Computed values

1. PtNiCu4Ga4 in P4mm: SevenNet-0 (machine-learned potential) frequency of the lowest Γ-point optical mode (negative values denote imaginary frequencies) 29.65 cm⁻¹
2. stannite Cu2HgSnSe4 in No. 121: DFT (LDA) volume 23.4 Å^3/atom [measured: volume = 24.25 Å³/atom (diffraction)]
3. GaB5N3P3 in No. 38: rVV10 formation energy from the elements -0.01 eV/atom
4. Mn2Fe3PdNi4 in No. 99, ε_[110] = +1%, uniaxial: SevenNet-0 (machine-learned potential) volume 12.0 Å^3/atom
5. NiN6H12O4 in C2/m, +3.6% uniaxial strain along [010]: HSE03 highest spin moment of any atom 1.634 μB
6. Cd2SnSiN4 in Pc, +3% shear strain between [010] and [001]: WC harmonic mean of the directional hole effective masses 0.410 m_e
7. Zn4Hg2SeSTe4 in No. 5: DFT (r2SCAN) electron effective mass m* 0.07 m_e
8. ordered PtPdGe0.5Si1.5 in No. 6, (001) biaxial strain, ε = -1%: DFT (PBE) maximum first-shell Si–neighbour separation r_max 2.876 angstrom, lattice strain perpendicular to the (001) planes 1.155 %
9. SiSe2 in No. 72, ε_[001] = -3.6%, uniaxial: PBE+D3 electron effective mass m* 0.75 m_e
10. 2H-CuInO2: GW (G0W0 from PBE) calculated E_g (direct) 1.883 eV
11. ordered YMg1.5Cd2.5 in No. 38: PET-OMat-S (machine-learned potential) frequency of the lowest Γ-point optical mode (negative values denote imaginary frequencies) -34.88 cm⁻¹
12. ZnIn2SiO6 in No. 148: SevenNet-l3i5 (machine-learned potential) (remark: without LO-TO splitting) highest optical phonon frequency at Γ 696 cm⁻¹
13. PbVCrO4 in No. 62: PBE+U cell parameter a 9.728 angstrom, b-axis lattice constant 3.134 angstrom, c-axis lattice parameter 10.99 angstrom
14. CaZrC4 in No. 2: DFT (r2SCAN) (remark: doubtful: it includes the strain energy of another functional's geometry) formation energy from the elements -0.21 eV/atom
15. orthorhombic BaGeO3: WC formation energy from the elements -2.36 eV/atom
16. WP in No. 187: DFT (r2SCAN) volume 14.5 Å^3/atom [measured: WP (Pnma): volume = 14.39 Å³/atom (diffraction)]
17. PtNi3Ge2Si2 in Pm, at 1.5 GPa: DFT (PBE) maximum first-shell Pt–neighbour separation r_max 2.889 angstrom, volumetric strain -0.979 %
18. ordered InP0.4Sb0.6 in No. 44, ε_[010] = +1%, uniaxial: DFT (PBEsol) E_strained − E_unstrained 0.625 meV atom⁻¹, uniaxial tensile stress (negative in compression) 0.662 GPa
19. W3MoO12 in Pmm2: DFT (PBE) cell parameter a 5.348 angstrom, b-axis lattice constant 10.70 angstrom, c-axis lattice parameter 4.020 angstrom, crystal density 6.059 g/cm^3, average distance from each atom to its closest neighbor 1.831 angstrom, minimum first-shell coordination distance d_min of W 1.765 angstrom
20. Cs2AgAlF6 in Fm-3m: rev-vdW-DF2 electron effective mass m* 0.56 m_e
21. ThHg2 in No. 194, (10-10) biaxial strain, ε = -1.2%: MACE-MPA-0 (machine-learned potential) frequency of the lowest Γ-point optical mode (negative values denote imaginary frequencies) 43.12 cm⁻¹
22. fluorite-type SrCl2 in No. 225: DFT (PBE) calculated band gap 5.24 eV [measured: band gap = 7.5 eV (Cl K and L2)]
23. ordered InAs0.5Sb0.5 in No. 156, at a pressure of 1.5 GPa: PET-OMAD-S (machine-learned potential) volume 30.4 Å^3/atom
24. La2SSe2 in P-6m2, -1.5% biaxial strain in the (10-10) plane: DFT (PBE) volume 34.6 Å^3/atom